First-principles data

## SbGaO3 [Pm-3m]
DFT (LDA) results
volume: 11.2 Å³/atom

## BeHg4Se3S2 [Imm2]
DFT (r2SCAN) results
volume: 25.4 Å³/atom

## HfMoN2 [P-6m2], at 4 GPa
DFT (r2SCAN) results
volume: 10.9 Å³/atom

## monoclinic ScOF
PET-OMat-S+D3(BJ) (machine-learned potential) results
volume: 11.6 Å³/atom
experimental value: volume = 11.46 Å³/atom (diffraction)

## TaPtSe4 [P-3m1], P-3m1-type order, 50% pairs of dissimilar atoms
rev-vdW-DF2 results
volume: 22.4 Å³/atom

## Nb2Co4AlGa [P4/mmm], P4/mmm order with 100% unlike pairs
DFT-PBEsol results
volume: 12.7 Å³/atom

## ZrNbW4Cr2N4 [I4mm], +2.4% uniaxial deformation along [001]
DFT-PBEsol results
volume: 11.7 Å³/atom

## HfSc2Pt2Ag3 [Amm2], P = 5 GPa
DFT-PBEsol results
volume: 17.7 Å³/atom

## GeInSbTe4 [Cm]
rev-vdW-DF2 results
volume: 30.9 Å³/atom

## MgY2Zn2Cd2 [P1]
DFT-PBEsol results
volume: 21.4 Å³/atom

## Li2SnGeSe4 [I-42m]
DFT-PBEsol results
volume: 22.7 Å³/atom

## LaIrPtSi2 [P4/nmm]
HSE03 results
volume: 17.7 Å³/atom

## C14H10N4O4 [P-1], -1.6% uniaxial deformation along [100]
PET-MAD-S 1.6+D3(BJ) (machine-learned potential) results
volume: 10.2 Å³/atom
experimental value: unstrained C14H10N4O4 (P-1): volume = 10.53 Å³/atom (298 K, diffraction)

## orthorhombic SrCuO2
DFT (r2SCAN) results
volume: 14.3 Å³/atom

## Fe3Ir3Co8 [Cmmm], -1.5% uniaxial strain along [010]
DFT-PBEsol results
volume: 11.3 Å³/atom

## In3Ga3PSb5 [Pmm2], under biaxial strain of -3.6% in the (001) plane
DFT (r2SCAN) results
volume: 24.4 Å³/atom

## HfPtGe [Pnma], +1% biaxial strain in the (010) plane
DFT (r2SCAN) results
volume: 17.0 Å³/atom

## C3H7NO2 [P-1]
rVV10 results
remark: doubtful: two programs disagree under rVV10
volume: 8.9 Å³/atom
experimental value: volume = 9.91 Å³/atom (diffraction)

## Pb3Hg3S2Se4 [P-3m1]
hybrid DFT (HSE06) results
volume: 25.3 Å³/atom

## SrNiF6 [R-3]
hybrid DFT (HSE06) results
volume: 14.4 Å³/atom
experimental value: SrNiF6 (R-3m): volume = 12.02 Å³/atom (diffraction)

## Ca3CrN3 [Cmcm]
PET-OMat-S (machine-learned potential) results
volume: 15.6 Å³/atom
experimental value: volume = 15.72 Å³/atom (diffraction)

## ordered Ga0.25In0.75N [Imm2]
DFT (r2SCAN) results
volume: 14.0 Å³/atom

## BaAuZn [Cmcm]
PET-OMAD-S (machine-learned potential) results
volume: 27.0 Å³/atom

## C2H8N4O3 [P21/c], at 2 GPa
HSE06+D3(BJ) results
volume: 7.8 Å³/atom
experimental value: C2H8N4O3 (P21/c) at ambient pressure: volume = 8.65 Å³/atom (293 K, diffraction)